Calculated properties

* KGaSiS4 [I-4]: vdW-DF-cx computed electronic band gap 3.1 eV
* rhombohedral CB4Cl6O [R3m]: HSE06+D3 computed electronic band gap 5.4 eV
* monoclinic SrH4O2Br2 [C2/m]: DD-RSH-CAM computed electronic band gap 8.4 eV
* tetragonal ordered Cd0.6Hg0.4S0.6Te0.4 [I-4m2]: HSE06 computed electronic band gap 0.7 eV
* monoclinic ZrCrNi4Te6 [Pm], lattice parameters set to ZrTiNi4Te6 values: PBEsol+DMFT computed electronic band gap 0.0 eV
* trigonal SrLaZn2Si2 [P-3m1]: sX-LDA computed electronic band gap 0.0 eV
* Mg2CdS2Te [Cmc21], on the lattice of Mg2ZnS2Te: HSE06 computed electronic band gap 3.3 eV
* Tl2CrFCl3 [Immm]: HSE06 computed electronic band gap 1.5 eV
* CrB-type NbB [Cmcm], +3% biaxial strain in the (010) plane, other dimensions held: LDA computed electronic band gap 0.0 eV [experiment: unstrained NbB (B_f, Cmcm): band gap 0 eV (a metal, no gap)]
* α′-Ag3In [Pm-3m], +1.2% uniaxial strain along [110]: SCAN computed electronic band gap 0.0 eV
* cubic DyAgCu4 [F-43m], ε_biax = +2% in the (111) plane, all other strains zero: HSE06 computed electronic band gap 0.0 eV
* tetragonal Ti2Cu3 [I4/mmm], +0.5% (001) biaxial strain: optB88-vdW computed electronic band gap 0.0 eV
* rhombohedral AgF2H [R-3m], -1% (0001) biaxial strain: rSCAN computed electronic band gap 1.9 eV
* CdSiP2 [I-42d], -1.6% uniaxial strain along [110]: GW (G₀W₀@r²SCAN) computed electronic band gap 2.1 eV [experiment: unstrained CdSiP2 (I-42d): band gap 2.2 eV]
* tetragonal CaAu2Sn7 [I4/mmm], +2.25% axial strain in the [001] direction: HSE06 computed electronic band gap 0.0 eV
* cubic PdF2 [Pa-3]: PBEsol+DMFT computed electronic band gap 3.8 eV